Calculated properties

In experiments on NaZnP (P4/nmm), a = 4.066 Å. tetragonal NaZnP (P4/nmm, tetragonal) was studied in DFT-PBEsol, where its density equals 3.605 g/cm³, its mean distance to the nearest neighbour equals 2.637 Å, its lattice constant a equals 4.006 Å, its lattice constant c equals 6.852 Å and its mean distance from the P site to its 4 nearest neighbours equals 2.474 Å. monoclinic InAsOF5 (C2/m, monoclinic) was studied in DFT-PBEsol, where its density equals 4.216 g/cm³, its mean distance to the nearest neighbour equals 1.865 Å, its lattice constant a equals 9.049 Å, its lattice constant b equals 6.938 Å, its lattice constant c equals 8.267 Å and its β of the conventional cell equals 114.1 °. YPtGa3 (I-4m2) was studied in DFT-PBEsol, where its density equals 9.224 g/cm³, its mean distance to the nearest neighbour equals 2.588 Å, its lattice constant a equals 4.047 Å, its lattice constant c equals 10.84 Å and its mean distance from the Y site to its 16 nearest neighbours equals 3.242 Å. In the lab, Se (gray, hexagonal, P3121) shows a density of 4.809 g/cm³. Within DFT-PBEsol, cubic Se (selenium) (Pm-3m, cubic) is found to have a density of 6.086 g/cm³, a mean distance to the nearest neighbour of 2.783 Å, a lattice constant a of 2.783 Å and a mean distance from the Se site to its 6 nearest neighbours of 2.783 Å. In experiments on unstrained ZnS (cubic, F-43m), the density is 4.088 g/cm³ (single crystal, 298 K). Within DFT-PBE, zinc-blende ZnS (F-43m) (+3% biaxial strain in the (001) plane) is found to have a density of 3.941 g/cm³, a mean distance to the nearest neighbour of 2.374 Å, a shortest distance from S to its first shell of neighbours of 2.374 Å, a longest distance from S to its first shell of neighbours of 2.374 Å and a strain normal to the (001) plane of -3.559 %. Au3Bi (Pmmn) was studied in DFT-PBE, where its density equals 15.49 g/cm³, its mean distance to the nearest neighbour equals 2.918 Å, its lattice constant a equals 4.639 Å, its lattice constant b equals 5.951 Å, its lattice constant c equals 6.213 Å and its mean distance from the Bi site to its 12 nearest neighbours equals 3.241 Å. Within DFT-PBEsol, monoclinic ordered LuGa0.5Al0.5O3 (Cm, monoclinic) is found to have a density of 7.840 g/cm³, a mean distance to the nearest neighbour of 1.922 Å, a lattice constant a of 12.04 Å, a lattice constant b of 3.223 Å, a lattice constant c of 5.934 Å and a β of the conventional cell of 93.89 °. InGa2P3 (P3m1) was studied in DFT-PBEsol, where its density equals 4.406 g/cm³, its mean distance to the nearest neighbour equals 2.395 Å, its lattice constant a equals 3.932 Å, its lattice constant c equals 19.54 Å and its mean distance from the P site to its 4 nearest neighbours equals 2.421 Å. Within DFT-PBEsol, cubic ScHfFe4 (F-43m, cubic) is found to have a density of 9.103 g/cm³, a mean distance to the nearest neighbour of 2.573 Å, a lattice constant a of 6.883 Å and a mean distance from the Fe site to its 6 nearest neighbours of 2.433 Å. hexagonal LaFe5 (P6/mmm, hexagonal) was studied in DFT-r2SCAN, where its density equals 7.298 g/cm³, its mean distance to the nearest neighbour equals 2.581 Å, its lattice constant a equals 5.290 Å, its lattice constant c equals 3.925 Å and its mean distance from the Fe site to its first shell of neighbours equals 2.540 Å. Within r²SCAN+D3(BJ), tetragonal HgSnF6 (P4/mmm, tetragonal) is found to have a density of 4.471 g/cm³, a mean distance to the nearest neighbour of 2.035 Å, a lattice constant a of 4.220 Å, a lattice constant c of 9.038 Å and a mean distance from the Sn site to its 2 nearest neighbours of 1.911 Å. Within DFT-PBE, hexagonal Fe3Pd (P-6m2, hexagonal) is found to have a density of 8.727 g/cm³, a mean distance to the nearest neighbour of 2.607 Å, a lattice constant a of 2.641 Å, a lattice constant c of 8.627 Å and a mean distance from the Fe site to its 12 nearest neighbours of 2.634 Å.